Computed values

Crystal & Symmetry & System & Theory & Remark & Result & lab value \\
\hline
interface between TiN(001) and Ni$_2$B(112) (CuAl2 structure) & - & - & r2SCAN+rVV10 & - & contact angle 51 degrees & - \\
RbKPt$_2$O$_4$ & #38 & - & r2SCAN shifted to the HSE06 gap & - & refractive index at 589 nm 1.27 & - \\
AuSn$_3$ & #121 & - & r2SCAN & - & field gradient Vzz (Au) 8.49 ×10²¹ V/m²; field gradient's asymmetry (Au) 0.35; quadrupole coupling size (Au) 112 MHz; highest NQR line (Au) 57.3 MHz & - \\
Lu$_2$Ru$_{0.75}$Sn$_{1.25}$O$_7$ & #227 & randomly substituted solid solution & r2SCAN & - & net spin moment 0.00 μB/atom & - \\
CsPtO$_2$ & #63 & - & r2SCAN+rVV10 shifted to the HSE06 gap & - & refractive index at 589 nm 1.67 & - \\
Fe5Ni4 & I4/mmm & - & r2SCAN with spin–orbit coupling & - & magnetic anisotropy constant -0.45 MJ/m³; magnetic anisotropy energy -0.032 meV per magnetic atom & - \\
Au(AsF$_6$)$_2$ & #2 & 197Au Mössbauer parameters & r2SCAN+rVV10 & - & quadrupole splitting (Au) -2.99 mm/s; field gradient Vzz (Au) -28.1 ×10²¹ V/m²; field gradient's asymmetry (Au) 0.16 & - \\
Nb$_2$VPd$_9$ & #123 & - & r2SCAN & - & quadrupole coupling size (V) 2.00 MHz; highest NQR line (V) 0.429 MHz & - \\
PbBi4Te7 & P-3m1 & electrons & r2SCAN with spin–orbit coupling & The undoped crystal's own electrons and holes change the coefficient by 10 μV/K or more up to 10¹⁹ per cm³ at 300 K, up to 10¹⁹ at 600 K and up to 10²⁰ at 900 K, and the second set's often at heavier doping and lower temperature too. Those values, of which some even have their sign reversed, hang on the gap, and on giving electrons and holes the same relaxation time. r2SCAN usually makes a gap too narrow. HSE06 gives these bands a gap of 0.07 eV & highest power factor over relaxation time (with a coefficient of at least 100 microvolt per K, 900 K) 15 ×10¹⁰ W/(m K² s) & - \\
CuAu-ordered CuAlS$_2$ & - & - & r2SCAN & signs depend on the cell's orientation & Pockels coefficient (r51) -0.17 pm/V & - \\
Y$_4$Pd$_2$O & #139 & - & r2SCAN & - & energy above hull 95 meV/atom; cohesive energy 5.29 eV/atom; states at Fermi level 0.47 per eV per atom; unenhanced Sommerfeld coefficient 7.84 mJ/(mol K²); density 6.27 g/cm³ & - \\
Ca$_3$MnI$_8$ & #166 & - & r2SCAN with spin–orbit coupling & - & orbital moments (spins along [−0.07 0.07 1], Mn) 0.026 μB; orbital moments (spins along [110], Mn) 0.026 μB & - \\
amorphous Ni46Fe20Co19Ta15 & - & - & r2SCAN & a learned potential made the glass; the density missed its lab check & mean coordination by solid-angle shells 12.290; mean bond length by solid-angle shells 2.572 Å & - \\
Fe2Al & Immm & - & r2SCAN with spin–orbit coupling & - & magnetic anisotropy constant 0.55 MJ/m³; magnetic anisotropy energy 0.064 meV per magnetic atom; magnetic anisotropy field 0.89 T; magnetic hardness parameter 0.53; bound on the energy product 477 kJ/m³ & - \\
CsAuI$_4$O$_{12}$ & #2 & 197Au Mössbauer parameters & r2SCAN & - & quadrupole splitting (Au) -0.45 mm/s; field gradient Vzz (Au) -3.94 ×10²¹ V/m²; field gradient's asymmetry (Au) 0.63 & - \\
CuAuSi & #69 & 197Au Mössbauer parameters & r2SCAN & - & quadrupole splitting (Au) 2.87 mm/s; field gradient Vzz (Au) 27.0 ×10²¹ V/m²; field gradient's asymmetry (Au) 0.17 & - \\
F$\bar{4}$3m HfPdSn(110) with a Pnma SnS(100) overlayer & - & - & r2SCAN+rVV10 with HSE06 band edges & this method missed its lab check & conduction offset (film less substrate) 0.22 eV & - \\
Co2NiZnC & P4/mmm & - & r2SCAN with spin–orbit coupling & - & magnetic anisotropy constant 1.27 MJ/m³; magnetic anisotropy energy 0.21 meV per magnetic atom & - \\
Cu2CdGeS4 & I-42m & - & GW (G0W0 from r2SCAN) & - & calculated least direct gap 1.55 eV; calculated band gap with spin-orbit coupling 1.52 eV; calculated least direct gap with spin-orbit coupling 1.52 eV & Cu2CdGeS4 (Pmn21): band gap 2.04 eV (powder, external quantum efficiency edge); Cu2CdGeS4 (wurtz-stannite, Pmn21): band gap 2.0 eV (300 K, average or recommended value) \\
CrNi$_3$Rh$_2$ & #12 & - & r2SCAN & - & electrons per atom (filled shells, Cr 3d) 5.0; band centre from the Fermi level (filled shells, Cr 3d) -2.33 eV; electrons per atom (filled shells, Ni 3d) 8.8; band centre from the Fermi level (filled shells, Ni 3d) -2.19 eV; electrons per atom (filled shells, Rh 4d) 8.3; band centre from the Fermi level (filled shells, Rh 4d) -3.15 eV & - \\
Cu$_3$Au & #194 & - & r2SCAN & - & field gradient Vzz (Au) 3.79 ×10²¹ V/m²; field gradient's asymmetry (Au) 0.00 & - \\
magnesiotaaffeite-2N'2S (Mg$_3$BeAl$_8$O$_{16}$) & - & - & r2SCAN & - & powder d 0.03 pm/V; largest d with pump and harmonic polarised alike 0.08 pm/V; Miller ratio 0.004 pm/V & - \\
RbV(HPO3)2 & Cmc21 & - & r2SCAN+U & - & rms displacement along one axis at 0 K (Rb) 0.051 Å; rms displacement along one axis at 0 K (V) 0.041 Å; rms displacement along one axis at 0 K (H) 0.128 Å; rms displacement along one axis at 0 K (P) 0.044 Å; rms displacement along one axis at 0 K (O) 0.064 Å & - \\
ZrTa(PO$_4$)$_3$ & #161 & at 300 K & r2SCAN & - & median speed (heat carriers) 2.6 km/s & - \\
BaCaPtSi$_3$ & #69 & - & r2SCAN & - & field gradient Vzz (Pt) 36.6 ×10²¹ V/m²; field gradient's asymmetry (Pt) 0.11 & - \\
Li$_4$GeIrO$_6$ & #5 & - & r2SCAN shifted to the HSE06 gap & - & direct absorption at 589 nm 27 per μm & - \\
Ba$_6$Sn$_2$P & #14 & - & r2SCAN & - & electrons per atom (filled shells, Ba 5p) 6.0; band centre from the valence band top (filled shells, Ba 5p) -13.90 eV; electrons per atom (filled shells, Sn 5s) 1.8; band centre from the valence band top (filled shells, Sn 5s) -5.92 eV; electrons per atom (filled shells, Sn 5p) 4.3; band centre from the valence band top (filled shells, Sn 5p) -0.48 eV & - \\
amorphous Sb16Se49S30Te5 & - & - & r2SCAN & - & static dielectric constant 11.897 & - \\
amorphous Fe67Y18B15 & - & - & r2SCAN & a learned potential made the glass; the density missed its lab check & mean coordination by solid-angle shells 11.460; mean bond length by solid-angle shells 2.671 Å & - \\
Cu$_3$Mn$_2$O$_8$ & #2 & - & r2SCAN & - & fastest magnon speed 38 km/s; slowest magnon speed 9.4 km/s & - \\
AgNb$_4$P$_2$S$_{20}$ & #15 & - & HSE06 & - & calculated least direct gap 0.33 eV & - \\
Mg2PN3 & Cmc21 & V on Mg's site & r2SCAN with HSE06 band edges & - & transition level above valence band (+3/+2) 0.08 eV & - \\